Calculated properties

At the HSE06 level, RaPt2S4 (space group P21/m) shows a calculated min. direct gap of 2.31 eV, a calculated Eg^SOC of 2.16 eV and a calculated lowest direct bandgap including spin-orbit interaction of 2.27 eV.
At the r²SCAN+U+rVV10 level, SrNi2Te3O8Cl2 (space group P21/c) shows a calculated min. direct gap of 3.46 eV and a calculated Eg^SOC of 3.41 eV.
At the HSE06 level, FrPaF6 (space group R-3) shows a calculated min. direct gap of 6.65 eV, a calculated Eg^SOC of 6.14 eV and a calculated lowest direct bandgap including spin-orbit interaction of 6.14 eV.
According to HSE06, Cs2TaI6 (space group Fm-3m) has a calculated min. direct gap of 1.25 eV.
At the HSE06 level, cubic perovskite BaZrS3 shows a calculated min. direct gap of 1.65 eV and a calculated Eg^SOC of 1.17 eV. Measurements on BaZrS3 (Pnma) find a band gap of 1.78 eV (powder, diffuse reflectance).
According to HSE06, C6H7BrN2O2 (space group Fdd2) has a calculated min. direct gap of 3.14 eV and a calculated Eg^SOC of 3.05 eV.
According to HSE06, C4H7LiO2 (space group P21/c) has a calculated min. direct gap of 7.00 eV and a calculated Eg^SOC of 7.00 eV.
According to HSE06, SrCaTeSe (space group R3m) has a calculated min. direct gap of 3.26 eV, a calculated Eg^SOC of 2.14 eV and a calculated lowest direct bandgap including spin-orbit interaction of 3.13 eV.
According to HSE06, RbBeCrS3 (space group Cmcm) has a calculated min. direct gap of 2.41 eV.
According to HSE06, Ga2VBr2Cl6 (space group P-3) has a calculated min. direct gap of 4.13 eV.
According to HSE06, K2NpSnS4 (space group P2/m) has a calculated min. direct gap of 1.35 eV.
According to HSE06, GdIn3S6 (space group P21/m) has a calculated min. direct gap of 2.11 eV.
According to HSE06, Ag3Ru(NH3)6(CN)6·2H2O (space group P-1) has a calculated min. direct gap of 2.37 eV.
At the HSE06 level, AcSeI (space group P4/nmm) shows a calculated min. direct gap of 3.46 eV, a calculated Eg^SOC of 3.35 eV and a calculated lowest direct bandgap including spin-orbit interaction of 3.42 eV.
At the HSE06 level, GaTe (space group R3m) shows a calculated min. direct gap of 1.44 eV, a calculated Eg^SOC of 0.87 eV and a calculated lowest direct bandgap including spin-orbit interaction of 1.33 eV. As measured, GaTe (P63/mmc) has a smallest direct gap of 1.45 eV (film, optical transmission). As measured, GaTe (layered, C2/m) has a band gap of 1.8 eV (0 K).
According to GW (G0W0 from r²SCAN), BaCaSn (space group Pnma) has a calculated min. direct gap of 0.81 eV, a VBM quasiparticle weight Z of 0.71, a Z factor at the conduction band edge of 0.72, a calculated Eg^SOC of 0.71 eV and a calculated lowest direct bandgap including spin-orbit interaction of 0.77 eV.
According to HSE06, C7H13ClOPdS (space group P-1) has a calculated min. direct gap of 3.39 eV and a calculated Eg^SOC of 3.34 eV.
According to HSE06, NaLi2Bi (space group Fm-3m) has a calculated min. direct gap of 1.06 eV, a calculated Eg^SOC of 0.20 eV and a calculated lowest direct bandgap including spin-orbit interaction of 0.44 eV.
At the HSE06 level, NiRhF6 (space group Fm-3m) shows a calculated min. direct gap of 2.04 eV.
According to r²SCAN+rVV10, Tl2CePuS4 (space group P2/m) has a calculated min. direct gap of 0.34 eV and a calculated Eg^SOC of 0.37 eV.
According to HSE06, NaLiMgSi (space group F-43m) has a calculated min. direct gap of 1.83 eV and a calculated Eg^SOC of 0.40 eV.
According to HSE06, Ag3PdSc3O8 (space group C2/m) has a calculated min. direct gap of 2.37 eV and a calculated Eg^SOC of 2.22 eV.
At the HSE06 level, Cs2NaErF6 (space group Fm-3m) (remark: 4f levels left out) shows a calculated min. direct gap of 9.30 eV.
At the HSE06 level, Cs2PdBrCl3 (space group Amm2) shows a calculated min. direct gap of 3.09 eV and a calculated Eg^SOC of 3.00 eV.